{"compound": "NiCoIn", "space_group": "P6₃/mmc", "method": "DFT-PBEsol", "net magnetization [μB/atom]": 0.29}
{"compound": "Ni", "space_group": "Im-3m", "method": "revPBE", "net magnetization [μB/atom]": 0.53, "lab value": "Ni (bcc, Im-3m): saturation moment per atom = 0.52 μB (film, grown on GaAs(100), thickness up to 3.5 nm)"}
{"compound": "Fe₂Co₃Ni₃", "space_group": "P4mm", "method": "DFT-PBEsol", "net magnetization [μB/atom]": 1.49}
{"compound": "Fe2Pt2PdNi3", "space_group": "Pmm2", "method": "vdW-DF-cx", "net magnetization [μB/atom]": 1.17}
{"compound": "PrFe2Ge2", "space_group": "I4/mmm", "system": "+3.38% shear strain between [100] and [001]", "method": "DFT-PBEsol", "remark": "doubtful", "net magnetization [μB/atom]": 0.31, "lab value": "unstrained PrFe2Ge2 (I4/mmm): saturation moment per atom = 0.6 μB (in a saturating field, along c, 2 K, SQUID magnetisation at 55 kOe)"}
{"compound": "Nb₂TiVS₈", "space_group": "Cm", "system": "biaxially strained by +3% in the (001) plane", "method": "DFT-PBE", "net magnetization [μB/atom]": 0.13}
{"compound": "half-Heusler IrMnSb", "space_group": "F4̄3m", "method": "TPSS", "net magnetization [μB/atom]": 1.02, "lab value": "saturation moment per atom = 1.27 μB (C1_b half-Heusler)"}
{"compound": "MnCoP", "space_group": "Pnma", "system": "biaxially strained by -0.75% in the (001) plane", "method": "DFT-PBE", "net magnetization [μB/atom]": 0.99, "lab value": "unstrained MnCoP (Pnma): saturation moment per atom = 1 μB (approximate)"}
{"compound": "CrMnCuGa", "space_group": "P4mm", "system": "at a pressure of 12 GPa", "method": "DFT-PBE", "net magnetization [μB/atom]": 0.00}
{"compound": "A15 vanadium-gallium", "method": "DFT-PBE", "net magnetization [μB/atom]": 0.17}
{"compound": "Co₂AgCu", "space_group": "P2/m", "system": "biaxially strained by +1.5% in the (001) plane", "method": "DFT-PBEsol", "net magnetization [μB/atom]": 0.83}
{"compound": "MnCoPt", "space_group": "P3m1", "method": "DFT-PBEsol", "net magnetization [μB/atom]": 1.46}
{"compound": "MnCd₃O₄", "space_group": "Pm3̄m", "method": "DFT-PBE", "remark": "not the ground state", "net magnetization [μB/atom]": 0.61}
{"compound": "Gd₂OSe₂", "space_group": "Pnma", "method": "DFT (LDA)", "net magnetization [μB/atom]": 2.80}
{"compound": "WC-type vanadium carbide", "system": "biaxially strained by +2% in the (0001) plane", "method": "DFT-r2SCAN", "net magnetization [μB/atom]": 0.42}
{"compound": "RhCo", "space_group": "P-6m2", "system": "+2% biaxial strain in the (0001) plane", "method": "DFT (LDA)", "net magnetization [μB/atom]": 1.24}
{"compound": "vanadium nitride (VN)", "space_group": "Fm3̄m", "system": "lattice fixed to that of NbN", "method": "DFT (LDA)", "net magnetization [μB/atom]": 0.00}
{"compound": "Li₂MgMn₃O₈", "space_group": "R3̄m", "system": "+2.4% strain along [0001], no Poisson relaxation", "method": "DFT-r2SCAN", "net magnetization [μB/atom]": 0.64, "lab value": "Li2MgMn3O8 (P4332): net moment = 0.643 μB/atom (roughly, at 1.8 K, by magnetisation measurements, on a polycrystal)"}
{"compound": "L10 iron platinum", "method": "DFT-PBEsol", "net magnetization [μB/atom]": 1.60, "lab value": "net moment = 1.7 μB/atom"}
{"compound": "VNbO₄", "space_group": "I4̄m2", "method": "DFT-r2SCAN", "net magnetization [μB/atom]": 0.33}
{"compound": "Co₂Cu₃Al", "space_group": "Fd3̄m", "method": "DFT-PBE", "net magnetization [μB/atom]": 0.25}
{"compound": "MnCoPdNi", "space_group": "Pmm2", "method": "DFT-PBEsol", "net magnetization [μB/atom]": 1.57}
{"compound": "TiBiRu₂O₆", "space_group": "R3", "system": "biaxially strained by +1% in the (112̄0) plane", "method": "vdW-DF-cx", "net magnetization [μB/atom]": 0.09}
{"compound": "cubic BaFeO₃", "method": "HSEsol", "net magnetization [μB/atom]": 0.80, "lab value": "saturation moment per atom = 0.7 μB (cubic perovskite, powder, in a saturating field, magnetisation)"}